Computed values

* Si2N2O [Cmc21], -2.4% biaxial strain in the (001) plane: PBEsol cell volume per atom 11 Å³ per atom [observed: unstrained Si2N2O (Cmc21): volume = 11.76 Å³/atom (diffraction)]
* In2AlAs2Sb [Imm2]: r2SCAN computed energy band gap 0.4 eV
* NiZnS2 [C2/m]: PET-OMat-S (machine-learned potential) lowest zone-center optical phonon frequency (negative if imaginary) -66.95 1/cm
* zinc-blende TiC: MACE-MPA-0 (machine-learned potential) cell volume per atom 13 Å³ per atom [observed: TiC (Fm-3m): volume = 10.13 Å³/atom (diffraction)]
* Te [Pm-3m], uniaxial strain ∥ [110]: -3%, transverse dimensions constant: r2SCAN N(E) within ~0.2 eV of EF 0.536 states/eV per atom, average vF 15.89 10⁵ m/s, axial stress under uniaxial loading (tensile positive) -2.328 GPa
* W: PBE N(E) within ~0.2 eV of EF 0.458 states/eV per atom, average vF 8.044 10⁵ m/s
* ZrSn4S8Se2 [P3m1], +1.5% isotropic strain within the (0001) plane: PET-OMat-S+D3(BJ) (machine-learned potential) cell volume per atom 23 Å³ per atom
* MoReTe4 [Cm]: PBE+D3(BJ) smallest first-neighbour distance of rhenium 2.650 Å, maximum first-shell Re–neighbour separation r_max 3.391 Å
* Si2CGe [P3m1], +0.75% [1-100] uniaxial strain: CHGNet 0.3.0 (machine-learned potential) total energy per atom referenced to zero strain 0.151 meV/atom, axial stress under uniaxial loading (tensile positive) 0.571 GPa
* PdBr2, sheet: LDA work function Φ 5.4 eV
* Cd3Hg3Se2Te4 [P3m1]: PET-MAD-S 1.6 (machine-learned potential) bulk modulus 41 GPa
* GeSb2Te4, sheet: PW91 ionisation energy 5.1 eV
* cubic CaSnO3: PBEsol computed energy band gap 1.7 eV [observed: CaSnO3 (Pnma): optical gap = 4.44 eV (at an unstated temperature)]
* AgZn2GaS4 [Pmn21]: PET-OMAD-S (machine-learned potential) formation energy per atom -0.7 eV per atom
* baddeleyite (ZrO2): r²SCAN+rVV10 me* 1.42 m_e
* B1 PbS: PBE theoretical density 7.330 g/cm^3, mean nearest-neighbour distance 3.004 Å, cell parameter a 6.008 Å, mean Pb-site bond distance (CN = 6) 3.004 Å [observed: density = 7.6 g/cm³ (galena), a = 5.936 Å (halite, 298 K)]